DFT results

PBE gives Ni substituting for Pd in delta-Pd2Al3 (P-3m1) (1 in 12) a length of lattice vector a of 4.218 Å, a c of 5.212 Å, an average bond length at the dopant site (11 nearest neighbors) of 2.644 Å and a relative change in mean atomic volume of -1.149 %. PBE+D3(BJ) gives a two-dimensional structure of ordered SnSe0.75S1.25 (#8) (layer number N = 1) an avg. NN distance r_NN of 2.618 Å, a thickness between the outermost atoms of 3.275 Å, a length of lattice vector a of 7.443 Å and a length of lattice vector b of 12.88 Å. PBE gives Ga2AlAs2Sb (11-20) (#156) (t_film = 6.3 Å) a surface energy of 0.56 J/m2. PET-MAD-S 1.6 (machine-learned potential) gives ordered InP0.4Sb0.6 (100) (#44) (t_film = 8.9 Å) a surface energy of 0.50 J/m2. PBE gives stolzite (PbWO4) a mean atomic volume of 15.8 Å3/atom. As measured, it has a volume of 14.91 Å³/atom (1 K, diffraction). PET-MAD-S 1.6+D3(BJ) (machine-learned potential) gives a two-dimensional structure of 2H β-GaSe (layer number N = 1) an energy of cleavage of 0.31 J/m2. r2SCAN+D3(BJ) gives Br substituting for S in SnPtSSe3 (P3m1) (1 in 4) a length of lattice vector a of 3.751 Å, a c of 11.70 Å, an average bond length at the dopant site (3 nearest neighbors) of 2.879 Å and a relative change in mean atomic volume of 2.889 %. PBE gives P_Ge (site 8 of 13) in ordered Sn0.0625Ge0.8125Si0.125 (#156) (1 out of 39) (remark: doubtful) a substitution energy E_sub of -0.19 eV. PBEsol predicts that Li_Zn (site 1 of 2) in ordered Mg0.5Zn0.5O (#160) (1 out of 8) has a length of lattice vector a of 3.218 Å, a c of 31.50 Å, an average bond length at the dopant site (4 nearest neighbors) of 1.988 Å and a relative change in mean atomic volume of -0.869 %. PBEsol gives Al substituting for Si in TiGeSi (Fdd2) (1 in 12) a length of lattice vector a of 4.882 Å, a length of lattice vector b of 8.647 Å, a c of 8.366 Å, an average bond length at the dopant site (10 nearest neighbors) of 2.734 Å and a relative change in mean atomic volume of 0.616 %. PBEsol predicts that CoNiSi4 (#59) has a mean atomic volume of 12.6 Å3/atom. PBE0+D4 gives InGaZnO4 (11-20) (#160) (t_film = 5.0 Å) (remark: doubtful: the cell's symmetry or starting geometry may have kept it from a lower structure) a computed E_g^dir of 3.339 eV. Experimentally, bulk InGaZnO4 (R-3m) has a band gap of 3.27 eV (powder, optical gap). PBEsol predicts that Al_C in C (#206) (1 out of 32) has a total spin moment m_s of the cell of 0.967 μ_B and a highest spin moment of any atom of 0.257 μ_B. revPBE gives 1T-CrTe2 a net magnetization of 0.81 μB per atom. Measurements on CrTe2 (P-3m1) find a saturation moment per atom of 0.5667 μB. PBEsol gives neutral V_Al (next to 10 Al and 2 Ni) in NiAl3 (#65) (32-atom host supercell) a DOS near E_F (about ±0.4 eV) of 0.436 states/eV per atom. PBEsol predicts that Ti4Ni4Si3Ge (#215) has a bulk modulus B of 167 GPa. LDA predicts that MgSb2O6 (100) (#136) (t_film = 4.7 Å) has an E_vac − E_CBM of 6.59 eV. PBEsol predicts that ordered AlP0.6Sb0.4 (#119) (remark: doubtful) has an ε(0) of 12.1. PBE gives TaW2Mo2 (010) (#42) (t_film = 4.5 Å) an E_vac − E_F of 4.55 eV. revPBE predicts that Zn on the B site in calcite BLuO3 (x_Zn = 16.7%) (remark: doubtful) has a total spin moment m_s of the cell of 1 μ_B. PBE gives Fe2SbAsS2 (#4) (remark: doubtful: it includes the strain energy of another functional's geometry) a ΔH_mix relative to FeSbS (P21/c) and FeAsS (P21/c) of 24.29 meV atom⁻¹. PBEsol+U gives K2NiF4 (#69) a highest spin moment of any atom of 1.840 μ_B. Experiment gives K2NiF4 (K2NiF4 type, I4/mmm) an ordered moment of 2 μB (for Ni). PBEsol predicts that a (100) film of TiSi (about 11 Å thick, with Hf for the outermost Ti) has an E_vac − E_F of 3.63 eV. SCAN predicts that neutral Ge_i in Ge5Si (#146) (24-atom supercell, Si-rich conditions) (remark: doubtful: it includes the strain energy of another functional's geometry) has an E_form of 2.89 eV. r2SCAN predicts that ullmannite-type PdSbTe (001) (t_film = 13.3 Å) (remark: doubtful: it includes the strain energy of another functional's geometry) has a surface energy of 0.45 J/m2. PBEsol predicts that Th3B2C3 (#10) has a shortest interatomic distance d_min of 1.528 Å. LDA predicts that TiGeO4 (#65) has a computed bandgap energy of 1.16 eV. LDA predicts that Cd2ZnSeTe2 (010) (#44) (t_film = 10.9 Å) has a surface energy of 0.40 J/m2. PBE+D3(BJ) predicts that a (110)-oriented slab of GaSb (about 11 Å thick, with arsenic in place of the outermost antimony) has an E_vac − E_CBM of 4.27 eV. HSE06@PBE gives the (010) surface of Ga3As2Sb (Cc) (7.1 Å film) a valence band maximum below the vacuum level of 5.08 eV. PBEsol predicts that the (010) surface of AuCuSn2 (Imm2) (5.2 Å film) has a computed bandgap energy of 0.00 eV. PBEsol predicts that the (11-20) surface of wurtzite CdS (P63mc) (12.4 Å film) has an avg. NN distance r_NN of 2.485 Å, a slab thickness between the outermost nuclei of 10.64 Å and a shortest interatomic distance d_min of 2.441 Å.